Task: estimate the HSEsol result for Ruddlesden-Popper Ba₃Zr₂S₇ in I4/mmm, #139 (-2.4% biaxial strain in the (001) plane).
Answer: theoretical smallest direct gap 1.439 eV
Experimentally, unstrained Ba3Zr2S7 (P42/mnm) has a band gap of 1.28 eV (single crystal, 295 K, photoluminescence peak).

Task: estimate the GW (G0W0 from PBEsol) result for bismuth scandate (BiScO₃) in R3c, #161 (at 5 GPa).
Answer: theoretical smallest direct gap 4.115 eV

Q: What does GW (G0W0 from PBE) give for rutile germanium dioxide (+1.6% uniaxial strain along [100])?
A: The theoretical smallest direct gap is 3.023 eV.
Experimentally, unstrained GeO2 (rutile, P42/mnm) has a band gap of 4.68 eV (10 K, optical absorption).

Q: What does DFT-LDA give for WMoS2Se2 in P3m1?
A: The theoretical smallest direct gap is 1.461 eV.
In experiments on WMoS2Se2 (alloy, P63/mmc), the optical gap is 1.74 eV (nanostructure, UV-Vis absorbance).

Task: estimate the PBE+D3(BJ) result for InGaS₂ in P-6m2, #187.
Answer: theoretical smallest direct gap 0.999 eV

Q: What does HSE give for Al₂NP in P3m1, #156 (+1% biaxial strain in the (0001) plane)?
A: The theoretical smallest direct gap is 0.290 eV.

Task: estimate the HSE06@PBE result for GaAlAs₂ in P3m1, #156.
Answer: theoretical smallest direct gap 1.280 eV

Q: What does GGA-PBE give for rutile TiO2 in P42/mnm?
A: The theoretical smallest direct gap is 1.822 eV.
In the lab, it shows a smallest direct gap of 3.2 eV (rutile).

Q: What does HSE06@PBE give for zinc aluminate spinel in Fd-3m, #227 (-2.4% biaxial strain in the (001) plane)?
A: The theoretical smallest direct gap is 5.876 eV.

Q: What does GGA-PBE give for Ba2SrSi6N2O12 in P3 (at 12 GPa)?
A: The theoretical smallest direct gap is 5.472 eV.

Q: What does PBE0@PBE give for cubic ZrO2 in Fm-3m?
A: The theoretical smallest direct gap is 6.364 eV.
Measurements on ZrO2 (monoclinic, P21/c) find a smallest direct gap of 5.3 eV (electron energy loss spectroscopy).

Task: estimate the RPBE result for TiSiN₂O in Cc, #9 (-1.2% biaxial strain in the (001) plane).
Answer: theoretical smallest direct gap 2.644 eV

Q: What does GW (G0W0 from PBE) give for Sn₂S₃Se in P3m1, #156?
A: The theoretical smallest direct gap is 1.678 eV.

Q: What does r2SCAN0 give for SiGe in P3m1 (+0.75% biaxial strain in the (0001) plane)?
A: The theoretical smallest direct gap is 2.365 eV.

Task: estimate the GGA-PBEsol result for LuSc₃O₆ in R3, #146.
Answer: theoretical smallest direct gap 4.233 eV

Task: estimate the HSE result for PbSiO₄ in F-43m, #216.
Answer: theoretical smallest direct gap 2.457 eV

Task: estimate the r2SCAN+rVV10 result for AuScSe₂ in P3m1, #156 (+2.4% biaxial strain in the (11-20) plane) (remark: doubtful: the gap is so narrow that the bands may be crossed or inverted).
Answer: theoretical smallest direct gap 0.097 eV

Q: What does GW (G0W0 from PBE) give for naquite (iron monosilicide) (remark: doubtful: the step to a band edge, which was taken from another method's bands, may not hold here)?
A: The theoretical smallest direct gap is 0.236 eV.
When it is measured, the smallest direct gap is 0.07 eV (cubic FeSi (B20), single crystal, 7 K, spectroscopic ellipsometry).

Task: estimate the GGA-PBE result for sodium chloride (NaCl) (+1.5% uniaxial strain along [111]).
Answer: theoretical smallest direct gap 5.154 eV
As measured, unstrained NaCl (NaCl structure, Fm-3m) has a band gap of 8.61 eV.

Q: What does DFT-LDA give for cadmium chloride (CdCl₂) in R-3m, #166 (+3% shear strain between [1-100] and [0001])?
A: The theoretical smallest direct gap is 3.345 eV.
In the lab, unstrained CdCl2 (R-3m) shows a band gap of 6.4 eV (single crystal, near-normal-incidence reflectance).

Q: What does HSE give for Sn2CO2 in I-4m2 (at 3 GPa)?
A: The theoretical smallest direct gap is 1.491 eV.

Q: What does GW (G0W0 from PBE) give for selenium (Se) in R-3, #148?
A: The theoretical smallest direct gap is 2.197 eV.
Experimentally, Se (P3221) has a smallest direct gap of 1.95 eV (at an unstated temperature).

Q: What does HSE give for Zn₂SeS in P3m1, #156 (+2% uniaxial strain along [11-20])?
A: The theoretical smallest direct gap is 2.640 eV.

Q: What does vdW-DF-cx give for La₃LuO₆ in R-3, #148?
A: The theoretical smallest direct gap is 3.718 eV.